Task: estimate the DFT-HSE06 result for Mg3Se2S (space group Pm).
Answer: calculated energy gap 3.83 eV

Q: What does DFT-PBEsol give for Ga3In3PSb5 (space group Pm)?
A: The calculated energy gap is 0.00 eV.

Q: What does DFT-HSE06 give for Al2CrNb3Ge2 (space group P3m1) (remark: not the ground state)?
A: The calculated energy gap is 0.00 eV.

Task: estimate the DFT-HSE06 result for CaLuCuS3 (space group Cmcm).
Answer: calculated energy gap 2.26 eV

Task: estimate the DFT-r2SCAN result for Ag4AuPdLa2 (space group P1) (P1 order with 67% unlike pairs).
Answer: calculated energy gap 0.00 eV

Task: estimate the DFT-HSE06 result for MoCu2Se4 (space group I-42m).
Answer: calculated energy gap 1.55 eV

Task: estimate the mBEEF result for CdAs2 (space group I4122) (+1% biaxial strain in the (110) plane).
Answer: calculated energy gap 0.45 eV
Measurements on unstrained CdAs2 (I4122) find a band gap of 1.0 eV (298 K).

Q: What does DFT-HSE06 give for CrRb3Te4 (space group I-43m) (-1.5% biaxial strain in the (001) plane)?
A: The calculated energy gap is 0.00 eV.

Q: What does r²SCAN+D3(BJ) give for carbon disulphide (CS2) (space group Cmce) (at 3 GPa)?
A: The calculated energy gap is 2.54 eV.

Task: estimate the DFT-HSE06 result for Zn4Be3S5Se2 (space group R3m) (+6.75% shear strain between [1-100] and [0001]).
Answer: calculated energy gap 3.71 eV

Q: What does DFT-HSE06 give for AlCa2AgTe4 (space group I-42m)?
A: The calculated energy gap is 2.43 eV.

Task: estimate the PBE0 result for Cd3PbS4 (space group Pm).
Answer: calculated energy gap 2.34 eV

Q: What does DFT-HSE06 give for Mg3Cd3S2Se4 (space group P3m1) (-3% uniaxial strain along [11-20])?
A: The calculated energy gap is 2.13 eV.

Q: What does DFT-HSE06 give for Sn3Ge2SiN8 (space group R3m) (+0.5% uniaxial strain along [1-100])?
A: The calculated energy gap is 2.01 eV.

Q: What does DFT-HSE06 give for NbAlPb2O6 (space group Fm-3m) (on the lattice of Ba2AlNbO6)?
A: The calculated energy gap is 3.75 eV.

Q: What does PBEsol+DMFT give for FePt2Ga (space group P4/mmm)?
A: The calculated energy gap is 0.00 eV.

Task: estimate the DFT-r2SCAN result for YTiBr6 (space group Fm-3m).
Answer: calculated energy gap 0.00 eV

Q: What does DFT-HSE06 give for Pb2Cs2AsP (space group R3m)?
A: The calculated energy gap is 0.79 eV.

Task: estimate the LDA (VWN) result for CoLaGe3 (space group I4mm).
Answer: calculated energy gap 0.00 eV
As measured, CoLaGe3 (I4mm) has a band gap of 0 eV (a metal, no gap).

Task: estimate the vdW-DF3-opt2 result for Mo2Co3Al (space group Cmmm).
Answer: calculated energy gap 0.00 eV

Task: estimate the DFT-PBEsol result for Au3Cr (space group Pm-3m) (spins parallel).
Answer: calculated energy gap 0.00 eV

Q: What does SCAN+rVV10 give for Fe5Pt2PdNi2 (space group P4/mmm) (+2.4% biaxial strain in the (100) plane)?
A: The calculated energy gap is 0.00 eV.

Q: What does OFR2 give for Ge9Si (space group I-4)?
A: The calculated energy gap is 0.46 eV.

Task: estimate the r²SCAN+rVV10 result for PbSbF5 (space group Cc).
Answer: calculated energy gap 4.71 eV

Q: What does DFT-HSE06 give for Bi3Cd2MnS6 (space group C2/m) (remark: not the ground state)?
A: The calculated energy gap is 0.00 eV.

Task: estimate the DFT (LDA) result for hcp Si (space group P63/mmc).
Answer: calculated energy gap 0.00 eV
Measurements on Si (phase not stated) find a band gap of 1.12 eV (near room temperature).

Task: estimate the r²SCAN+D3(BJ) result for C8H5ClN4 (space group P-1).
Answer: calculated energy gap 2.93 eV

Task: estimate the PBEsol+DMFT result for Zn5RuSc (space group P4/mmm).
Answer: calculated energy gap 0.00 eV

Q: What does DFT-HSE06 give for Pt3RuSr2Si4 (space group P-4m2)?
A: The calculated energy gap is 0.00 eV.

Q: What does PBEsol+SOC give for NiPtFeMn (space group Imm2)?
A: The calculated energy gap is 0.00 eV.

Task: estimate the DFT-PBEsol result for Hf6TiMnPd4 (space group I4mm) (+4.5% shear strain between [110] and [001]) (remark: not the ground state).
Answer: calculated energy gap 0.00 eV

Q: What does DFT-HSE06 give for cobalt trichloride (CoCl3) (space group C2/m)?
A: The calculated energy gap is 2.92 eV.